Task: estimate the r2SCAN result for CoAl(B$_{3}$O$_{7}$)(OH) (Pna2$_{1}$).
Answer: maximum local magnetic moment 2.83 μB, μ$_{0M}$ 0.00 T and ferromagnetic stabilization energy relative to the lowest competing magnetic order -3 meV per magnetic atom

Task: estimate the r2SCAN result for Nd$_{2}$Co$_{3}$Ga (R$\bar{3}$m) (remark: 4f moments left out).
Answer: maximum local magnetic moment 1.77 μB, μ$_{0M}$ 0.44 T, magnitude of the spin polarization at the Fermi level 12 % and ferromagnetic stabilization energy relative to the lowest competing magnetic order 6.2 meV per magnetic atom

Task: estimate the r2SCAN result for Co$_{3}$Rh$_{5}$ (P$\bar{6}$m2).
Answer: maximum local magnetic moment 2.21 μB, μ$_{0M}$ 0.34 T, magnitude of the spin polarization at the Fermi level 10 % and ferromagnetic stabilization energy relative to the lowest competing magnetic order -18 meV per magnetic atom

Task: estimate the r²SCAN+rVV10 result for Co$_{5}$Al$_{2}$Te$_{3}$ (P$\bar{3}$m1) (remark: the magnetic order is undecided).
Answer: maximum local magnetic moment 2.16 μB, μ$_{0M}$ 0.54 T, magnitude of the spin polarization at the Fermi level 67 % and ferromagnetic stabilization energy relative to the lowest competing magnetic order 0.0 meV per magnetic atom

Task: estimate the r²SCAN+rVV10 result for CrVTe$_{4}$ (Pmn2$_{1}$).
Answer: maximum local magnetic moment 2.99 μB, μ$_{0M}$ 0.38 T, magnitude of the spin polarization at the Fermi level 33 % and ferromagnetic stabilization energy relative to the lowest competing magnetic order 12 meV per magnetic atom

Task: estimate the r2SCAN result for CrAgIn$_{8}$ (P4/nmm).
Answer: maximum local magnetic moment 3.21 μB, μ$_{0M}$ 0.00 T and magnitude of the spin polarization at the Fermi level 0.00 %

Task: estimate the r2SCAN result for Mn3FeGe3 (P-31m) (remark: the magnetic order is undecided).
Answer: maximum local magnetic moment 3.48 μB, μ$_{0M}$ 1.35 T, magnitude of the spin polarization at the Fermi level 20 % and ferromagnetic stabilization energy relative to the lowest competing magnetic order 3 meV per magnetic atom

Task: estimate the r2SCAN result for Ti$_{2}$V$_{5}$Al (P4/mmm).
Answer: maximum local magnetic moment 2.02 μB

Task: estimate the r2SCAN result for Nb$_{3}$NiSi$_{2}$ (I4/mmm) (remark: the magnetic order is undecided).
Answer: maximum local magnetic moment 0.42 μB, μ$_{0M}$ 0.07 T, magnitude of the spin polarization at the Fermi level 37 % and ferromagnetic stabilization energy relative to the lowest competing magnetic order 0.0 meV per magnetic atom

Task: estimate the r²SCAN+rVV10 result for Mg$_{2}$CrBi (Cmcm).
Answer: maximum local magnetic moment 3.19 μB, μ$_{0M}$ 0.00 T and magnitude of the spin polarization at the Fermi level 0.00 %

Q: What does r²SCAN+U give for CoMnF6 (C2/c)?
A: The maximum local magnetic moment is 3.31 μB, the μ$_{0M}$ is 0.00 T and the ferromagnetic stabilization energy relative to the lowest competing magnetic order is -69 meV per magnetic atom.

Task: estimate the r2SCAN result for Co3B2 (Pnnm).
Answer: maximum local magnetic moment 1.28 μB, μ$_{0M}$ 0.00 T, magnitude of the spin polarization at the Fermi level 0.00 % and ferromagnetic stabilization energy relative to the lowest competing magnetic order -6 meV per magnetic atom

Task: estimate the r2SCAN result for Fe$_{4}$Ir$_{3}$Ga (P$\bar{6}$m2).
Answer: maximum local magnetic moment 3.04 μB, μ$_{0M}$ 0.64 T, magnitude of the spin polarization at the Fermi level 34 % and ferromagnetic stabilization energy relative to the lowest competing magnetic order -122 meV per magnetic atom

Q: What does r²SCAN+U give for Ni$_{2}$HfO$_{5}$ (R32)?
A: The maximum local magnetic moment is 1.83 μB, the μ$_{0M}$ is 0.00 T and the ferromagnetic stabilization energy relative to the lowest competing magnetic order is -87 meV per magnetic atom.

Task: estimate the r2SCAN result for RuTcO4 (P21).
Answer: maximum local magnetic moment 0.89 μB, μ$_{0M}$ 0.00 T and ferromagnetic stabilization energy relative to the lowest competing magnetic order -24 meV per magnetic atom

Q: What does r2SCAN give for La$_{4}$Zn$_{5}$P (P2/m) (remark: the magnetic order is undecided)?
A: The maximum local magnetic moment is 0.11 μB, the μ$_{0M}$ is 0.04 T and the magnitude of the spin polarization at the Fermi level is 3 %.

Task: estimate the r²SCAN+rVV10 result for V$_{2}$OS$_{3}$ (Cc) (remark: the magnetic order is undecided).
Answer: maximum local magnetic moment 0.90 μB, μ$_{0M}$ 0.17 T, magnitude of the spin polarization at the Fermi level 32 % and ferromagnetic stabilization energy relative to the lowest competing magnetic order -1 meV per magnetic atom

Task: estimate the r²SCAN+U+rVV10 result for CrNbO$_{5}$ (P2$_{1}$/m) (remark: the magnetic order is undecided).
Answer: maximum local magnetic moment 0.85 μB, μ$_{0M}$ 0.13 T and ferromagnetic stabilization energy relative to the lowest competing magnetic order 0.0 meV per magnetic atom

Q: What does r2SCAN give for TaCoSi2 (Cmcm) (remark: the magnetic order is undecided)?
A: The maximum local magnetic moment is 0.44 μB, the μ$_{0M}$ is 0.04 T, the magnitude of the spin polarization at the Fermi level is 26 % and the ferromagnetic stabilization energy relative to the lowest competing magnetic order is 2 meV per magnetic atom.

Task: estimate the r2SCAN result for SrCuAsF$_{7}$ (P$\bar{1}$) (remark: the magnetic order is undecided).
Answer: maximum local magnetic moment 0.79 μB, μ$_{0M}$ 0.08 T and ferromagnetic stabilization energy relative to the lowest competing magnetic order 0.0 meV per magnetic atom

Q: What does r2SCAN give for Ba$_{3}$FeTiN$_{4}$ (C2/m)?
A: The maximum local magnetic moment is 2.50 μB, the μ$_{0M}$ is 0.00 T and the ferromagnetic stabilization energy relative to the lowest competing magnetic order is -423 meV per magnetic atom.

Task: estimate the r²SCAN+rVV10 result for TiRuTeO$_{7}$ (P$\bar{1}$).
Answer: maximum local magnetic moment 0.96 μB and μ$_{0M}$ 0.00 T

Q: What does r²SCAN+rVV10 give for manganese bismuth telluride (R$\bar{3}$m)?
A: The maximum local magnetic moment is 4.47 μB, the μ$_{0M}$ is 0.00 T and the ferromagnetic stabilization energy relative to the lowest competing magnetic order is -2 meV per magnetic atom.
As measured, it has an ordered moment of 4.04 μB (for Mn, 10 K, neutron powder diffraction).

Q: What does r2SCAN give for Sr$_{3}$RhO$_{5}$ (Pcca) (remark: the magnetic order is undecided)?
A: The maximum local magnetic moment is 0.51 μB, the μ$_{0M}$ is 0.09 T, the magnitude of the spin polarization at the Fermi level is 100 % and the ferromagnetic stabilization energy relative to the lowest competing magnetic order is 0.0 meV per magnetic atom.

Q: What does r2SCAN give for Sc2FeRh4SiB2 (P4/mbm) (remark: the magnetic order is undecided)?
A: The maximum local magnetic moment is 0.57 μB, the μ$_{0M}$ is 0.02 T, the magnitude of the spin polarization at the Fermi level is 4 % and the ferromagnetic stabilization energy relative to the lowest competing magnetic order is 2 meV per magnetic atom.

Q: What does r2SCAN give for Ca$_{2}$Ge$_{2}$O$_{6}$(O$_{2}$) (P$\bar{1}$)?
A: The maximum local magnetic moment is 0.55 μB and the μ$_{0M}$ is 0.00 T.

Task: estimate the r²SCAN+rVV10 result for cobalt monocarbide (P6$_{3}$/mmc).
Answer: maximum local magnetic moment 0.93 μB, μ$_{0M}$ 0.78 T, magnitude of the spin polarization at the Fermi level 7 % and ferromagnetic stabilization energy relative to the lowest competing magnetic order 5 meV per magnetic atom

Task: estimate the r²SCAN+U+rVV10 result for delafossite CuFeO2 (R-3m).
Answer: maximum local magnetic moment 4.00 μB, μ$_{0M}$ 0.00 T and ferromagnetic stabilization energy relative to the lowest competing magnetic order -11 meV per magnetic atom
In experiments on it, the ordered moment is 4.4 μB (delafosite, for Fe) and the saturation moment per atom is 1.25 μB (delafossite, rhombohedral, powder, in a saturating field, 8 K, pulsed-field magnetization).

Task: estimate the r²SCAN+U result for Ni$_{2}$InAlO$_{5}$ (C2/m) (remark: the magnetic order is undecided).
Answer: maximum local magnetic moment 1.70 μB, μ$_{0M}$ 0.12 T and ferromagnetic stabilization energy relative to the lowest competing magnetic order -48 meV per magnetic atom

Task: estimate the r2SCAN result for TiCoPd$_{2}$ (P4/mmm).
Answer: maximum local magnetic moment 1.44 μB, μ$_{0M}$ 0.17 T, magnitude of the spin polarization at the Fermi level 78 % and ferromagnetic stabilization energy relative to the lowest competing magnetic order 13 meV per magnetic atom

Q: What does r²SCAN+U give for MnTiIrO$_{6}$ (Pna2$_{1}$)?
A: The maximum local magnetic moment is 2.78 μB, the μ$_{0M}$ is 0.26 T and the ferromagnetic stabilization energy relative to the lowest competing magnetic order is 10 meV per magnetic atom.

Q: What does r²SCAN+U+rVV10 give for Zn$_{2}$MnSnO$_{6}$ (C2) (remark: the magnetic order is undecided)?
A: The maximum local magnetic moment is 2.59 μB, the μ$_{0M}$ is 0.31 T and the ferromagnetic stabilization energy relative to the lowest competing magnetic order is 0.0 meV per magnetic atom.